HSE06 predicts that Al₄V₂O₉ in P3̄c1 has a V/N of 9.0 Å³/atom.

r²SCAN gives RuSi₂ in Cmce a V/N of 13.9 Å³/atom.

r²SCAN predicts that Ti₄CuBi₂ in I4/mcm has a V/N of 19.9 Å³/atom.

r²SCAN gives Heusler Co₂MnGe a V/N of 11.5 Å³/atom.

r²SCAN gives Rb2Mn3S4 in Ibam a V/N of 24.7 Å³/atom.

r²SCAN predicts that MgAl2O4 spinel in Fd-3m has a V/N of 9.4 Å³/atom. In experiments on it, the volume is 9.42 Å³/atom (diffraction).

HSE06 predicts that MgFeCrO4 in Imma has a V/N of 10.5 Å³/atom.

r²SCAN predicts that Ta₃BC₂ in Cmcm has a V/N of 11.2 Å³/atom.

r²SCAN predicts that Er₄AgAl₁₂ in Im3̄m has a V/N of 18.7 Å³/atom.

r2SCAN+rVV10 gives CuSbS in Pnma a V/N of 22.1 Å³/atom.

r2SCAN+rVV10 predicts that Ba₄BiAsO in I4mm has a V/N of 35.1 Å³/atom.

r²SCAN predicts that FeCo in P4/mmm (no spin) has a V/N of 9.9 Å³/atom. Experimentally, FeCo (Pm-3m) has a volume of 11.66 Å³/atom (diffraction).

r²SCAN predicts that disodium selenide in P6₃/mmc has a V/N of 22.6 Å³/atom. Experiment gives Na2Se (Fm-3m) a volume of 26.31 Å³/atom (diffraction).

r²SCAN gives fcc elemental gallium (no spin) a V/N of 17.9 Å³/atom. Experimentally, Ga (Cmcm) has a volume of 18.63 Å³/atom (220 K, diffraction).

r²SCAN predicts that K₂Hg₃F₈ in C2/m has a V/N of 19.3 Å³/atom.

r²SCAN predicts that Sr2P2Se6 in P21/c has a V/N of 27.4 Å³/atom. As measured, it has a volume of 26.68 Å³/atom (diffraction).

r2SCANh gives MgCrF₆ in R3̄ a V/N of 12.0 Å³/atom. Measurements on it find a volume of 12.29 Å³/atom (diffraction).

r²SCAN gives Ca3AsCl3 in Pm-3m a V/N of 27.1 Å³/atom.

r²SCAN predicts that LaTi₆O₁₂ in C2/m has a V/N of 11.5 Å³/atom.

r²SCAN gives LuAl in Pbcm a V/N of 21.8 Å³/atom.

r²SCAN gives BaCaPb in Pnma a V/N of 38.9 Å³/atom.

r²SCAN predicts that C15 HfCo2 in Fd-3m has a V/N of 13.6 Å³/atom. Experimentally, it has a volume of 13.68 Å³/atom (diffraction).

r²SCAN gives aluminum(III) oxide in Cc a V/N of 12.6 Å³/atom. As measured, Al2O3 (R-3c) has a volume of 8.49 Å³/atom (diffraction).

r2SCAN+rVV10 predicts that ordered In₀.₅Al₀.₅Sb in P4̄m2 has a V/N of 31.8 Å³/atom.

r2SCAN+rVV10 predicts that RbInTe₂ in I4/mcm has a V/N of 35.9 Å³/atom.

r²SCAN predicts that Ru₄Al₃Ge in Pmmm has a V/N of 13.3 Å³/atom.

r²SCAN predicts that SrPdSn₃ in I4mm has a V/N of 26.3 Å³/atom. When SrPdSn3 (I4mm) is measured, the volume is 25.77 Å³/atom (diffraction).

r2SCAN+rVV10 gives Cd₂ZnTe₂Se in Cmc2₁ a V/N of 30.1 Å³/atom.

r²SCAN predicts that MgNi3H6 in R-3m has a V/N of 6.7 Å³/atom.

r²SCAN gives Mg2SnN in P63/mmc a V/N of 16.9 Å³/atom.

r²SCAN predicts that AlGeP in P3m1 has a V/N of 21.4 Å³/atom.

r²SCAN gives GaHf3N2 in P-6m2 a V/N of 14.1 Å³/atom.